Simulation summary

When InAl4P3As2 (Imm2) is calculated with SevenNet-l3i5 (machine-learned potential), the volume is 23.0 Å³ per atom.

We ran PET-OMat-S (machine-learned potential) on LaPdSi (I41md) and found that its volume is 22.5 Å³ per atom.

When rhombohedral Ba₂PtSe (R-3m) is calculated with DFT-PBEsol, the volume is 33.4 Å³ per atom.

When triclinic Sc₂Cl₂I₃Br (P1) is calculated with r²SCAN+D3(BJ), the volume is 34.3 Å³ per atom.

We ran DFT-PBEsol on monoclinic Ba₂Rh₂Si₃Ge₃ (C2) and found that its volume is 19.7 Å³ per atom.

When MgZr3 (Pmm2) is calculated with EAM (force field), the volume is 22.5 Å³ per atom.

When La2Ti2SiO9 (C2/m) is calculated with r²SCAN+D3(BJ)-ATM, the volume is 12.4 Å³ per atom. In the lab, it shows a volume of 12.42 Å³/atom (diffraction).

When Ba2CaSr3F6 (C2/m) is calculated with DFT-HSE06, the volume is 26.5 Å³ per atom.

When La2CrMoO8 (C2) is calculated with MACE-MPA-0 (machine-learned potential), the volume is 13.7 Å³ per atom.

We ran HISS+SOC on CsZn4BiAs2 (P4/mmm) and found that its volume is 25.5 Å³ per atom.

We ran DFT-PBEsol on monoclinic B₃PAsSb (Cm) (-1.6% [100] uniaxial strain) and found that its volume is 14.0 Å³ per atom.

We ran DFT-r2SCAN on tetragonal AlZr₃Ti₂ (P4/mmm) and found that its volume is 20.1 Å³ per atom.

We ran DFT-r2SCAN on orthorhombic SrB₂O₄ (Cccm) and found that its volume is 10.7 Å³ per atom. Experimentally, SrB2O4 (Pbcn) has a volume of 12.26 Å³/atom (293 K, diffraction).

When orthorhombic GaAl₂NP₂ (Imm2) (under 3 GPa pressure) is calculated with DFT-r2SCAN, the volume is 16.3 Å³ per atom.

We ran SevenNet-0 (machine-learned potential) on monoclinic Mg₂Zr₃O₈ (C2/m) and found that its volume is 13.4 Å³ per atom.

We ran DFT (LDA) on trigonal Ga₃Al₃P₂Bi₄ (P3m1) and found that its volume is 26.8 Å³ per atom.

We ran DFT-PBEsol on triclinic Y₂W₂Se₉ (P-1) and found that its volume is 24.5 Å³ per atom.

When VCrB2 (Amm2) (at 2.5 GPa) is calculated with GAM, the volume is 8.2 Å³ per atom.

When trigonal InGaAlP₃ (P3m1) is calculated with PET-OMAD-S (machine-learned potential), the volume is 21.9 Å³ per atom.

We ran DFT-HSE06 on trigonal B₂NP (P3m1) (under 4 GPa pressure) and found that its volume is 8.5 Å³ per atom.

When rhombohedral Mo₂N (R-3m) (under 4 GPa pressure) is calculated with DFT-PBEsol, the volume is 11.6 Å³ per atom. In the lab, Mo2N (I41/amd) at ambient pressure shows a volume of 11.76 Å³/atom (diffraction).

When rhombohedral GaAlN₂ (R-3m) (under 16 GPa pressure) is calculated with DFT-r2SCAN, the volume is 8.4 Å³ per atom.

We ran optB88-vdW on rhombohedral CdPbF₆ (R-3) and found that its volume is 15.2 Å³ per atom.

When BaAuSn (P-6m2) is calculated with DFT-PBEsol, the volume is 29.4 Å³ per atom.